Au2PdIn3Sn6 (Cm, no. 8)
functional: GGA-PBEsol
average volume per atom: 24.9 Å³ per atom

Na2TeO (P31m, no. 157)
functional: GGA-PBE
average volume per atom: 24.1 Å³ per atom

PdAuSn8 (C222, no. 21)
functional: GGA-PBEsol
average volume per atom: 24.2 Å³ per atom

NiCu5 (C2/m, no. 12), (001) biaxial strain, ε = -0.75%
functional: DFT-LDA
average volume per atom: 10.8 Å³ per atom

CuSiO3 (R32, no. 155)
functional: MACE-MPA-0 (machine-learned potential)
average volume per atom: 9.0 Å³ per atom
measured: CuSiO3 (R-3): volume = 15.50 Å³/atom (diffraction)

PbSnP2 (P3m1)
functional: DFT-LDA
average volume per atom: 29.5 Å³ per atom

ZnSnO3 (R32, no. 155), (0001) biaxial strain, ε = +2%
functional: rigid-ion Morse (force field)
average volume per atom: 11.4 Å³ per atom

ordered PbHf0.5Ti0.5O3 (Amm2, no. 38)
functional: SevenNet-l3i5 (machine-learned potential)
average volume per atom: 13.9 Å³ per atom

BaCaTi2O6 (P4/mmm), +1.5% biaxial strain in the (001) plane
functional: GGA-PBEsol
average volume per atom: 12.3 Å³ per atom

ZrVMoN3 (P3m1, no. 156), 4.5 GPa
functional: GGA-PBE
average volume per atom: 10.2 Å³ per atom

InVO4 (Cmmm, no. 65)
functional: DFT-LDA
average volume per atom: 11.0 Å³ per atom
measured: InVO4 (Cmcm): volume = 13.53 Å³/atom (diffraction)

NbZrS2Te2 (P-6m2, no. 187)
functional: r2SCAN+rVV10
average volume per atom: 24.1 Å³ per atom

B3 ZnO
functional: PBEsol+D3
average volume per atom: 11.7 Å³ per atom
measured: ZnO (P63mc): volume = 11.90 Å³/atom (293 K, diffraction)

alpha-CsCl (Pm-3m, no. 221), (111) biaxial strain, ε = -1%
functional: PW91
average volume per atom: 36.3 Å³ per atom
measured: unstrained CsCl (Pm-3m): volume = 35.04 Å³/atom (diffraction)

MgGeN2 (P21/c), +2% biaxial strain in the (010) plane
functional: PET-OMAD-S (machine-learned potential)
average volume per atom: 12.7 Å³ per atom

DyFe4Cd2 (I4/mcm)
functional: GGA-PBE
average volume per atom: 17.6 Å³ per atom